First-principles data

According to GGA-PBE, B2 AlIr (at 2.5 GPa) has a ν_VRH of 0.328, a longitudinal wave velocity of the polycrystalline aggregate of 5.228 km s⁻¹, a polycrystalline transverse sound velocity of 2.647 km s⁻¹ and a θ_D from the mean sound velocity of 370.2 K. In experiments on LiBr (Fm-3m), the Poisson's ratio is 0.253 (rock salt, 295 K, Hill average of single-crystal elastic constants, ultrasonic pulse), the longitudinal speed of sound is 3.613 km/s (rock salt, 300 K, Hill average of single-crystal elastic constants, ultrasonic pulse), the transverse speed of sound is 2.072 km/s (isotropic speed) and the Debye temperature is 245 K. At the GGA-PBE level, rocksalt LiBr shows a ν_VRH of 0.241, a longitudinal wave velocity of the polycrystalline aggregate of 3.706 km s⁻¹, a polycrystalline transverse sound velocity of 2.165 km s⁻¹ and a θ_D from the mean sound velocity of 259.4 K. At the r²SCAN level, TaW7 [Im-3m] shows a ν_VRH of 0.291, a longitudinal wave velocity of the polycrystalline aggregate of 5.153 km s⁻¹, a polycrystalline transverse sound velocity of 2.796 km s⁻¹ and a θ_D from the mean sound velocity of 367.7 K. When unstrained BAs (F-43m) is measured, the Debye temperature is 668 K (single crystal, calorimetric, low-temperature heat capacity). When unstrained BAs (cubic, F-43m) is measured, the Poisson's ratio is 0.22. According to GGA-PBEsol, cubic BAs [F-43m, No. 216] (+3% biaxial strain in the (001) plane) has a ν_VRH of 0.121, a longitudinal wave velocity of the polycrystalline aggregate of 7.427 km s⁻¹, a polycrystalline transverse sound velocity of 4.877 km s⁻¹ and a θ_D from the mean sound velocity of 655.8 K. According to GGA-PBEsol, zincblende SnGe has a ν_VRH of 0.259, an empirically predicted hardness H_V of 4.610 GPa, a longitudinal wave velocity of the polycrystalline aggregate of 4.101 km s⁻¹, a polycrystalline transverse sound velocity of 2.340 km s⁻¹ and a θ_D from the mean sound velocity of 253.5 K. At the PET-OMAD-S (machine-learned potential) level, cubic HgY [Pm-3m, No. 221] shows a ν_VRH of 0.325, a longitudinal wave velocity of the polycrystalline aggregate of 3.241 km s⁻¹, a polycrystalline transverse sound velocity of 1.651 km s⁻¹ and a θ_D from the mean sound velocity of 189.5 K. According to r²SCAN, W2IrAg [Pmm2] has a ν_VRH of 0.312, a longitudinal wave velocity of the polycrystalline aggregate of 4.989 km s⁻¹, a polycrystalline transverse sound velocity of 2.608 km s⁻¹ and a θ_D from the mean sound velocity of 349.4 K. According to GGA-PBEsol, B1 SrSe has a ν_VRH of 0.235, a longitudinal wave velocity of the polycrystalline aggregate of 4.264 km s⁻¹, a polycrystalline transverse sound velocity of 2.510 km s⁻¹ and a θ_D from the mean sound velocity of 266.9 K.